Calculated properties

Calculations on Cu6AlGe (space group No. 25) with DFT (LDA) yield a calculated E_g of 0.00 eV.

With DFT-HSE06, we obtain for YAlO3 (space group No. 155) (under 2 GPa) a calculated E_g of 5.97 eV.

Calculations on Hf3GeO8 (space group No. 115) with HSE06@PBE yield a calculated E_g of 2.55 eV.

Calculations on Th2Tl (space group I4/mcm) with SevenNet-l3i5 (machine-learned potential) yield a volume of 31.3 Å3/atom.

With DFT-PBE, we obtain for TiSSe (space group No. 164) (at the lattice parameters of ZrSSe) (remark: doubtful) a N(E) within ~0.2 eV of E_F of 0.207 states/eV per atom.

Measurements on Na2S (Fm-3m) find a volume of 23.39 Å³/atom (diffraction). With DFT-PBE, we obtain for antifluorite Na2S (space group Fm-3m) a volume of 23.5 Å3/atom.

When TiCo2 (Fd-3m) is measured, the volume is 12.55 Å³/atom (diffraction). Calculations on cubic Laves phase TiCo2 with DFT-PBE yield a volume of 12.3 Å3/atom.

Calculations on V2Al (space group No. 136) (-3.6% (001) biaxial strain, out-of-plane dimension fixed) with DFT-PBE yield a N(E) within ~0.4 eV of E_F of 0.915 states/eV per atom, a strain energy E_s of 46.27 meV per atom and an average in-plane stress (σ_xx + σ_yy)/2 (tensile > 0) of -16.02 GPa.

Calculations on GeSi5 (space group No. 8) ((001)-plane biaxial strain: +1.2%) with Tersoff (force field) yield a volume of 22.7 Å3/atom.

Calculations on ordered W0.5Mo0.5Ge0.5Si1.5 (space group No. 99) with DFT-PBEsol yield a volume of 13.7 Å3/atom.

Calculations on cubic perovskite BaTiO3 with DFT (LDA) (remark: doubtful) yield a hole eff. mass (directional harmonic avg.) of 1.140 m0.

With r2SCAN+D3(BJ)-ATM, we obtain for YGa3O6 (space group No. 146) ((0001)-plane biaxial strain: -2%) a CBM effective mass of 0.32 m0.

With SevenNet-0 (machine-learned potential), we obtain for GeSi2C3 (space group No. 186) a volume of 11.1 Å3/atom.

Calculations on wurtzite InSb ((0001)-plane biaxial strain: -0.5%) with DFT-PBEsol yield a frequency of the lowest Γ-point optical mode (negative values denote imaginary frequencies) of 28.55 1/cm.

Calculations on HgSnF6 (space group No. 123) with PBE+D3(BJ) yield a calculated E_g of 0.00 eV.

Calculations on TiSiO4 (space group R-3m) with DFT-PBE yield an E_form of -2.92 eV/atom.

With PET-OMat-S+D3(BJ) (machine-learned potential), we obtain for ordered In0.25Ga0.75Te (space group No. 156) (remark: without LO-TO splitting) a top zone-centre optical mode of 273 1/cm.

Calculations on TiW5 (space group No. 65) with DFT-PBE yield a volume of 16.1 Å3/atom.

Calculations on YGaN2 (space group No. 166) (at the lattice parameters of YInN2) with PBE0@PBE yield a calculated E_g of 2.55 eV.

Calculations on ordered ScIn0.5Ga0.5O3 (space group No. 164) with MACE-MPA-0 (machine-learned potential) yield a volume of 12.6 Å3/atom.

Calculations on GaAlN2 (space group P3m1) with MACE-MPA-0 (machine-learned potential) yield a volume of 11.2 Å3/atom.

With mBJ, we obtain for YScAlN3 (space group Imm2) (+3.6% biaxial strain in the (001) plane) a hole eff. mass (directional harmonic avg.) of 0.539 m0.

With PET-OMAD-S+D3(BJ) (machine-learned potential), we obtain for BiSbTe3 (space group No. 166) (uniaxial strain ∥ [1-100]: +3%) a volume of 30.7 Å3/atom.

With DFT-PBEsol, we obtain for Ni4P3S5 (space group No. 146) an E_form of -0.44 eV/atom.